Q: What does DFT-r2SCAN give for hexagonal CdNb₂Ti₄B₁₀O₂ [P6̄m2, No. 187]?
A: The modulus of elasticity in shear is 104 GPa and the modulus of elasticity in tension is 261 GPa.

Task: estimate the DFT-r2SCAN result for Bi8Ge3O18 [P1].
Answer: modulus of elasticity in shear 40 GPa and modulus of elasticity in tension 97 GPa

Q: What does DFT-r2SCAN give for cubic AlAc₃N [Pm3̄m, No. 221]?
A: The modulus of elasticity in shear is 40 GPa and the modulus of elasticity in tension is 99 GPa.

Task: estimate the r2SCAN+rVV10 result for triclinic PtKCsTe₃ [P1̄, No. 2].
Answer: modulus of elasticity in shear 7 GPa and modulus of elasticity in tension 18 GPa

Q: What does DFT-r2SCAN give for HfNbB4 [Cmcm]?
A: The modulus of elasticity in shear is 232 GPa and the modulus of elasticity in tension is 543 GPa.
Measurements on Nb0.5Hf0.5B2 (alloy, P6/mmm) find a Young's modulus of 586 GPa (97.4% dense, micro-indentation at 3 N).

Q: What does DFT-r2SCAN give for tetragonal Au₃Sc [I4/mmm, No. 139]?
A: The modulus of elasticity in shear is 38 GPa and the modulus of elasticity in tension is 104 GPa.

Q: What does DFT-r2SCAN give for tetragonal MoNb₄Ge₃ [I4/mcm, No. 140]?
A: The modulus of elasticity in shear is 106 GPa and the modulus of elasticity in tension is 270 GPa.

Task: estimate the DFT-r2SCAN result for monoclinic Si₄B₄O₇N₄H₂ [Pm, No. 6].
Answer: modulus of elasticity in shear 27 GPa and modulus of elasticity in tension 66 GPa

Task: estimate the DFT-PBEsol result for orthorhombic LiCsB₂C₁₄ [Amm2, No. 38].
Answer: modulus of elasticity in shear 71 GPa and modulus of elasticity in tension 177 GPa

Q: What does r2SCAN+U give for Fe2RhO3(BO3) [Pm]?
A: The modulus of elasticity in shear is 70 GPa and the modulus of elasticity in tension is 187 GPa.

Q: What does r2SCAN+rVV10 give for orthorhombic CaGeOSe₂ [P2₁2₁2₁, No. 19]?
A: The modulus of elasticity in shear is 22 GPa and the modulus of elasticity in tension is 53 GPa.

Q: What does r2SCAN+rVV10 give for rhombohedral Ca₂Sr₃As₂Te₂ [R3̄m, No. 166]?
A: The modulus of elasticity in shear is 23 GPa and the modulus of elasticity in tension is 58 GPa.

Q: What does r2SCAN+rVV10 give for monoclinic MgCaSrGeSiO₇ [P2₁, No. 4]?
A: The modulus of elasticity in shear is 38 GPa and the modulus of elasticity in tension is 101 GPa.

Task: estimate the r2SCAN+rVV10 result for LiSnP [P63mc].
Answer: modulus of elasticity in shear 19 GPa and modulus of elasticity in tension 47 GPa

Task: estimate the r2SCAN+U result for cubic TcCuO₄ [Fd3̄m, No. 227].
Answer: modulus of elasticity in shear 13 GPa and modulus of elasticity in tension 37 GPa

Q: What does r2SCAN+rVV10 give for tetragonal Al₂Be₃ZnAg₂Te₈ [P4̄, No. 81]?
A: The modulus of elasticity in shear is 26 GPa and the modulus of elasticity in tension is 67 GPa.

Q: What does DFT-PBEsol give for orthorhombic Al₂Cu₂MgCa [Cmmm, No. 65]?
A: The modulus of elasticity in shear is 47 GPa and the modulus of elasticity in tension is 116 GPa.

Task: estimate the DFT-r2SCAN result for orthorhombic ZnCd₂HgO₄ [Pmn2₁, No. 31].
Answer: modulus of elasticity in shear 17 GPa and modulus of elasticity in tension 50 GPa

Task: estimate the DFT-r2SCAN result for triclinic Mo₁₅YC₈ [P1, No. 1].
Answer: modulus of elasticity in shear 141 GPa and modulus of elasticity in tension 362 GPa

Q: What does DFT-r2SCAN give for hexagonal Re₃TaN₆ [P6₃/mcm, No. 193]?
A: The modulus of elasticity in shear is 101 GPa and the modulus of elasticity in tension is 268 GPa.

Q: What does r2SCAN+U give for hulsite (Fe₃O₅B)?
A: The modulus of elasticity in shear is 62 GPa and the modulus of elasticity in tension is 167 GPa.

Q: What does DFT-r2SCAN give for orthorhombic AlTc₂Ge₃ [Amm2, No. 38]?
A: The modulus of elasticity in shear is 114 GPa and the modulus of elasticity in tension is 283 GPa.

Q: What does DFT-r2SCAN give for orthorhombic ScLuO₃ [Ibca, No. 73]?
A: The modulus of elasticity in shear is 80 GPa and the modulus of elasticity in tension is 207 GPa.

Q: What does r2SCAN+rVV10 give for triclinic ZnNa₂SiSe₃S [P1, No. 1]?
A: The modulus of elasticity in shear is 15 GPa and the modulus of elasticity in tension is 40 GPa.